Computed values

Within PBEsol, InGaAl2Sb4 (Cm, monoclinic) (remark: without LO-TO splitting) is found to have a highest phonon wavenumber at q = 0 (without LO–TO splitting) of 312 cm^-1.

Within LDA, a N-for-C substitution in rock salt HfC (1 of 16 replaced) is found to have an energy of substitution of -2.82 eV.

Within PBEsol, LiSc (C2/m) is found to have an E$_{f}$ of 0.22 eV per atom.

In2Al3Ga3As8 (C2) was studied in r2SCAN, where its calculated energy band gap equals 0.93 eV.

The (100) surface of tetragonal Pt$_{2}$Si (9.8 Å thick layer) was studied in PBEsol, where its electronic density of states near the Fermi level (within about 0.2 eV) equals 0.417 states/eV per atom.

Within PBE+D3, a sheet of Sn4S7Se (Cm) (2 layers) (remark: doubtful) is found to have an ionization potential of 6.55 eV.

Within vdW-DF-cx, the (001) surface of rutile SnO$_{2}$ (#136) (4.8 Å thick layer) (remark: doubtful: it includes the strain energy of another functional's geometry) is found to have a surface energy γ of 2.21 J m-2.

Within PBE, the (001) surface of beta-FeB (Pnma) (7.9 Å film) is found to have an electronic density of states near the Fermi level (within about 0.2 eV) of 0.646 states/eV per atom, a spin polarization near E$_{F}$ of -38.85 % and a largest on-site spin moment of 1.892 Bohr magnetons.

Within PET-OMAD-S (machine-learned potential), a neutral Si monovacancy (next to 4 Ge) in orthorhombic Si$_{2}$SnGe (#25) (24-atom simulation cell, with respect to the elemental phases) is found to have a defect formation energy of 2.43 eV.

Within MACE-MPA-0 (machine-learned potential), rhombohedral Y$_{2}$ScGaN$_{4}$ (#166) is found to have a bulk modulus B of 175 GPa.

Within r2SCAN, the (11-20) surface of hexagonal TaW$_{2}$C$_{3}$ (#187) (8.8 Å thick layer) (remark: doubtful: it includes the strain energy of another functional's geometry) is found to have a surface energy γ of 3.55 J m-2.

Within PBE, the (110) surface of cubic CoCu$_{2}$ (#225) (7.8 Å thick layer) is found to have an avg. NN distance r$_{NN}$ of 2.399 Å, a geometric slab thickness excluding atomic radii of 6.266 Å and a shortest interatomic distance d$_{min}$ of 2.396 Å.

Within LDA, the (10-10) surface of trigonal Ag$_{2}$F (#164) (7.5 Å thick layer) is found to have an electronic density of states near the Fermi level (within about 0.2 eV) of 0.156 states/eV per atom.

A neutral Sn interstitial in SnGe2Si3N8 (Pm) (42-atom cell, from the pure elements) was studied in PBEsol (remark: doubtful: it includes the strain energy of another functional's geometry), where its defect formation energy equals 3.12 eV.

The (110) surface of BN (F-43m) (14.0 Å film) was studied in HSE06@PBE, where its conduction band minimum below the vacuum level equals 3.62 eV. Measurements on BN (cubic, F-43m) find an electron affinity of -0.3 eV.

The (010) surface of orthorhombic GeZrO$_{4}$ (#65) (6.7 Å thick layer) was studied in PBEsol, where its conduction band minimum below the vacuum level equals 5.68 eV.

The (010) surface of monoclinic GeSi$_{2}$N$_{4}$ (#11) (7.4 Å thick layer) was studied in PBEsol, where its conduction band minimum below the vacuum level equals 4.80 eV.

Within PBEsol, the (010) surface of orthorhombic Sc$_{2}$Pt$_{3}$Si$_{2}$ (#55) (4.3 Å thick layer) is found to have a surface energy γ of 1.96 J m-2.

Within PBEsol, the (001) surface of body-centered cubic Mo (6.3 Å thick layer) is found to have an electronic density of states near the Fermi level (within about 0.2 eV) of 1.298 states/eV per atom.

Within PBE, a Pb-for-Ag substitution in tetragonal AgInSe$_{2}$ (1 of 8 replaced) is found to have a calculated HOMO-LUMO gap of 0.000 eV and a calculated largest spacing between adjacent energy levels near the Fermi level of 0.306 eV. Measurements on undoped AgInSe2 (I-42d) find a band gap of 1.19 eV (optical transmission edge).

Within rVV10, a 2D slab of hexagonal WSeTe (#186) (1 ML) is found to have an energy of cleavage of 0.48 J m-2.

hexagonal HfN (#194) was studied in PBEsol, where its E$_{f}$ equals -1.85 eV per atom. Experiment gives HfN (Fm-3m) a formation enthalpy of -369.3 kJ/mol (298 K).

monoclinic RuRhO$_{4}$ (#14) was studied in optB88-vdW, where its electronic density of states near the Fermi level (within about 0.4 eV) equals 0.549 states/eV per atom.

monoclinic Sn$_{2}$GeSSe$_{5}$ (#8) was studied in r2SCAN+D3(BJ), where its m$_{h}$* (harmonic average over directions) equals 0.821 m_e.

A Nb-for-Ta substitution in hexagonal TaVS$_{4}$ (#187) (1 of 4 replaced) was studied in PBE+D3(BJ), where its cell parameter a equals 3.234 Å, its length of lattice vector c equals 11.76 Å, its avg. dopant–NN distance (6 neighbors) equals 2.455 Å and its per-atom volume change ΔV/V$_{0}$ equals -0.275 %.

A 2D slab of orthorhombic Ge$_{2}$TeSe (#26) (1 ML) was studied in PBE0@PBE, where its ionization potential equals 4.81 eV.

Within LDA, a thin film exposing the (110) face of SiS$_{2}$ (~10 Å thick, outermost S replaced by Te) is found to have a conduction band minimum below the vacuum level of 4.06 eV.

Cd4Zn2TeS5 (C2) was studied in PBEsol (remark: doubtful), where its m$_{h}$* (harmonic average over directions) equals 0.289 m_e.

Within LDA, the (110) surface of rock salt ZrN (8.0 Å thick layer) is found to have a calculated energy band gap of 0.00 eV. As measured, bulk ZrN (Fm-3m) has a band gap of 0 eV (a metal, no gap).

The (11-20) surface of trigonal TaMoN$_{2}$ (#156) (9.2 Å thick layer) was studied in r2SCAN, where its vacuum work function equals 3.74 eV.

half-Heusler ScPdSb was studied in PBE (remark: doubtful: the gap is so narrow that the bands may be inverted), where its m$_{h}$* (harmonic average over directions) equals 0.303 m_e.

The (010) surface of orthorhombic HfTiSi$_{4}$ (#38) (5.4 Å thick layer) was studied in PBEsol, where its vacuum work function equals 4.32 eV.